DFT results

Formula  Symmetry  System  Theory  Remark  Result  experimental value
Ge2Si3C3  Pm  -  rVV10  -  DOS near EF (about ±0.2 eV) 0.174 states/eV per atom  -
MnFe2Rh  I4/mmm  -  DFT (r2SCAN)  doubtful: it relaxed to a cell whose proportions differ from the given one's by over 8%  DOS near EF (about ±0.2 eV) 0.816 states/eV per atom; ⟨vF⟩ 3.983 10⁵ m/s; spin polarisation near the Fermi level -49.42 %; elastic tensor component C11 115.6 GPa; elastic tensor component C12 227.1 GPa; elastic tensor component C13 131.6 GPa  -
Y3Zn2Ga  P-3m1  -  DFT (LDA)  -  DOS near EF (about ±0.2 eV) 0.957 states/eV per atom  -
Zr3RhNi2  P4/mmm  -  DFT (PBEsol)  -  DOS near EF (about ±0.2 eV) 1.094 states/eV per atom  -
Ge3Te4  R-3m  -  r2SCAN+SOC  doubtful  DOS near EF (about ±0.2 eV) 0.494 states/eV per atom  -
IrAl  P3m1  -  hybrid DFT (HSE06)  -  DOS near EF (about ±0.2 eV) 0.428 states/eV per atom  -
Cu2GeTe3  Imm2  -  hybrid DFT (HSE06)  -  DOS near EF (about ±0.2 eV) 0.072 states/eV per atom  -
Mg4TiAg  P4/mmm  -  DFT (PBEsol)  -  DOS near EF (about ±0.2 eV) 0.638 states/eV per atom; shear modulus (VRH average) 32.59 GPa; VRH-averaged elastic modulus E 81.79 GPa; elastic tensor component C11 92.38 GPa; elastic tensor component C12 35.57 GPa; elastic tensor component C13 47.08 GPa  -
MoRu2Co  P4/mmm  -  MS2  -  DOS near EF (about ±0.2 eV) 0.785 states/eV per atom; ⟨vF⟩ 4.180 10⁵ m/s  -
VTa2N3  R32  at the lattice parameters of VW2N3  HSE12  -  DOS near EF (about ±0.2 eV) 0.019 states/eV per atom  -
Hf2N  I4_1/amd  -  HSE12s  -  DOS near EF (about ±0.2 eV) 0.353 states/eV per atom  -
Mo2Ru4IrAl  R-3m  -  hybrid DFT (HSE06)  -  DOS near EF (about ±0.2 eV) 0.140 states/eV per atom  -
Hf4O  Pm-3m  -  hybrid DFT (HSE06)  -  DOS near EF (about ±0.2 eV) 0.478 states/eV per atom  -
LuAu4  I4/mmm  at the lattice parameters of LaAu4  DFT (PBEsol)  -  DOS near EF (about ±0.2 eV) 0.428 states/eV per atom  -
BaMn2Sb2  I4/mmm  +3% [100] uniaxial strain  DFT (PBEsol)  not the ground state  DOS near EF (about ±0.2 eV) 0.877 states/eV per atom; spin polarisation near the Fermi level -44.38 %; maximum local spin moment 3.489 μ_B; E(ε) − E(0) 3.834 meV/atom; longitudinal stress in uniaxial tension (+) or compression (−) 1.732 GPa  unstrained BaMn2Sb2 (tetragonal ThCr2Si2-type, I4/mmm): ordered moment 3.83 μB (single crystal, for Mn, 6 K, single-crystal neutron diffraction)
Hf2Mo3Pt  R-3m  -  rev-vdW-DF2  -  DOS near EF (about ±0.2 eV) 0.916 states/eV per atom  -